Cs2Ge2Cl3Br3 (P-4m2) (at 1 GPa) was studied in SCAN, where its calculated direct band gap equals 0.819 eV. α-quartz SiO2 was studied in HSEsol, where its calculated direct band gap equals 7.877 eV. Experiment gives SiO2 (P42/mnm) an optical gap of 8.75 eV (single crystal, 290 K, optical absorption threshold). Within PBE0@PBE, CdHg2Se3 (C2) is found to have a calculated direct band gap of 1.985 eV. monoclinic HfO2 (P21/c) (-3% biaxial strain in the (100) plane) was studied in PBE, where its calculated direct band gap equals 4.032 eV. When unstrained HfO2 (monoclinic, P21/c) is measured, the smallest direct gap is 5.61 eV (powder, 300 K, diffuse reflectance). Hf3ZrO8 (P-42m) (+2% uniaxial strain along [001]) was studied in rSCAN, where its calculated direct band gap equals 5.117 eV. monoclinic ordered In0.5Al0.5Sb (Cm) was studied in LDA, where its calculated direct band gap equals 0.347 eV. InGaAl2Sb4 (Pm) (-1.5% uniaxial strain along [001]) was studied in r2SCAN+rVV10, where its calculated direct band gap equals 0.482 eV. orthorhombic ordered Hf0.5Zr0.5O2 (Cmmm) ((001) plane strained biaxially by +1.5%) was studied in GW (G0W0@PBE), where its calculated direct band gap equals 5.032 eV. Within r2SCAN, monoclinic ordered Sn0.5Ge0.5Te (Cm) is found to have a calculated direct band gap of 0.337 eV. Within PBE, rhombohedral ordered Ba0.5Sr0.5O (R-3m) ((0001) plane strained biaxially by -4.5%, remaining dimensions unchanged) is found to have a calculated direct band gap of 2.384 eV. InGa2AlO6 (R3) (-0.5% uniaxial strain along [1-100]) was studied in HSE06@PBE, where its calculated direct band gap equals 4.569 eV. Within r2SCAN0, orthorhombic ordered Ge0.5Si0.5O2 (Cmmm) is found to have a calculated direct band gap of 5.983 eV. Within GW (G0W0@PBE), tetragonal YOF (P4/nmm) is found to have a calculated direct band gap of 7.070 eV. Experiment gives YOF (R-3m) a band gap of 7.2 eV (powder). Within LAK, orthorhombic Mg5ZnO6 (Cmmm) ((001) plane strained biaxially by +1%) is found to have a calculated direct band gap of 4.846 eV. Within r2SCAN+rVV10, alpha-HFeO2 ([100] axis strained uniaxially by +1.5%) is found to have a calculated direct band gap of 1.420 eV. Within HSE06@PBE, monoclinic InY3Al2N6 (Cm) is found to have a calculated direct band gap of 2.463 eV.